Simulation summary

Compound & Symmetry & System & Functional & Result & lab value \\
\hline
Ce₂Ta₅O₉ & P4/mmm & - & PBE & formation energy per atom -2.41 eV per atom & - \\
RuReBr₆ & P3̄1m & - & r²SCAN+rVV10 & calculated bandgap 0.43 eV & - \\
KNaTi₂O₄ & R3̄m & double counting: following, kelvin: 600 & PBEsol+DMFT at 600 K, paramagnetic & band gap of the paramagnetic state from DMFT 0.0 eV; mass renormalisation factor within DMFT 1.9; coefficient of the T-linear electronic heat capacity per formula unit in DMFT 24.3 mJ/(mol K²); largest persistent on-site moment along one axis in the paramagnetic DMFT solution 0.5 Bohr magnetons; maximum root-mean-square z component of the instantaneous local moment in DMFT 1.35 Bohr magnetons & - \\
MnTiBr₅ & C222₁ & - & r²SCAN+U+rVV10 & V/N 27.3 Å3/atom & - \\
Ca2ZrTeO6 & R3 & - & r2SCAN & V/N 13.7 Å3/atom & - \\
Na2UF6 & Immm & - & r²SCAN+U & V/N 13.9 Å3/atom & Na2UF6 (P3): volume 13.01 Å³/atom (diffraction) \\
Ni₃UO₆ & I4/mmm & - & r²SCAN+U & V/N 11.2 Å3/atom & - \\
TlScP₂S₇ & C2 & - & r²SCAN+rVV10 & formation energy per atom -0.79 eV per atom & - \\
TlCdSbTe₃ & Cc & - & r²SCAN+rVV10 & D_calc 6.97 g/cc; decomposition energy (negative if stable) 32 meV atom⁻¹; crystal binding energy relative to isolated atoms 2.63 eV per atom & - \\
ArTl₂F₆ & Fm3̄m & - & r2SCAN & magnetic moment per atom 0.00 μ_B/atom & - \\
perovskite CsCaH₃ & - & - & G0W0 with the Bethe-Salpeter equation (from r²SCAN) & calculated optical band gap (G0W0-BSE) 5.29 eV; energy of the lowest-lying direct excitonic state at the G₀W₀+BSE level 5.29 eV; calculated exciton binding energy Eb accounted for in the optical band gap 0.61 eV & - \\
calciborite (CaB₂O₄) & Pccn & - & r2SCAN & high-frequency dielectric constant ε∞ (r2SCAN) 2.76 & - \\